Simulation summary

GGA-PBEsol run on YCoNiB2 (I-4m2) finished: ρλ figure of merit for basal-plane transport = 12.92 10⁻¹⁶ Ω m², (ρλ)_c = 8.031 10⁻¹⁶ Ω m², polycrystalline Poisson's ratio ν (Hill average) = 0.199, polycrystalline longitudinal sound velocity = 6.745 km/s, polycrystalline transverse sound velocity = 4.137 km/s, ΘD (elastic) = 604.6 K
r²SCAN run on Ba4FeCuO6 (C2/m) finished: net magnetic moment μ = 0.25 μB/atom
GGA-PBEsol run on Ca₄PCl₅ (C2/m, #12), +2% strain applied along the [100] axis finished: minimum optical phonon frequency ω_min at the Γ point (imaginary modes negative) = 55.84 1/cm, mean electronic dielectric constant ε∞ = 3.621, orientationally averaged refractive index in the long-wavelength limit = 1.903
PBEsol+D3(BJ) run on ordered K₂NaAs₀.₅P₀.₅ (P6̄m2, #187) (remark: doubtful: it includes the strain energy of another functional's geometry) finished: formation energy from the elements = -0.43 eV atom⁻¹
GGA-PBEsol run on Cs₂LiInCl₆ (P3̄m1, #164), +1.5% strain applied along the [11̄00] axis (remark: without LO-TO splitting) finished: ω_max(Γ) = 341 1/cm [experiment: unstrained Cs2LiInCl6 (R-3m): highest zone-centre phonon = 321 cm⁻¹ (powder, Raman)]
DFT-LDA run on Mg₃Ga (Pm3̄m, #221) finished: D(E) averaged from about 0.2 eV below to about 0.2 eV above EF = 0.381 states/eV per atom, average band velocity magnitude at EF = 10.31 10⁵ m/s, directionally averaged bare plasma frequency = 8.058 eV, orientationally averaged ρλ figure of merit = 8.603 10⁻¹⁶ Ω m²
GW (G₀W₀@r²SCAN) run on GaAl4N5 (Immm), at 6 GPa finished: theoretical bandgap = 5.13 eV
PET-MAD-S 1.6 (machine-learned potential) run on Ba₂Ag₂In (Immm, #71) finished: K0 = 31 GPa
PET-MAD-S 1.6+D3(BJ) (machine-learned potential) run on AgNCO (P2₁/m, #11), -1.5% strain applied along the [100] axis finished: strain energy = 0.295 meV atom⁻¹, uniaxial stress σ (positive in tension) = -0.449 GPa
r²SCAN run on ordered Ga₀.₆₂₅Al₀.₃₇₅N (P3m1, #156) finished: unit-cell parameter a = 3.154 Å, c-axis lattice parameter = 20.46 Å, volumetric mass density = 5.104 g/cc, mean distance to the closest neighbouring atom = 1.915 Å
rev-vdW-DF2 run on WTi₃ (Cmmm, #65) finished: volume per atom = 16.4 Å³ per atom
PET-OMat-S (machine-learned potential) run on HfGe₄SiN₈ (R3m, #160) finished: formation energy from the elements = -0.31 eV atom⁻¹
r²SCAN run on In₂Al (C2/m, #12) finished: D(E) averaged from about 0.2 eV below to about 0.2 eV above EF = 0.420 states/eV per atom
rev-vdW-DF2 run on NaRb₂N (C2, #5) finished: theoretical bandgap = 0.00 eV
HSE run on Li₂LaGaO₄ (I4̄2m, #121), in the Li₂LaAlO₄ lattice (remark: without LO-TO splitting) finished: ω_max(Γ) = 642 1/cm
HSE run on BaCdOSe (P6₃mc, #186), in the BaCdOS lattice finished: theoretical bandgap = 2.81 eV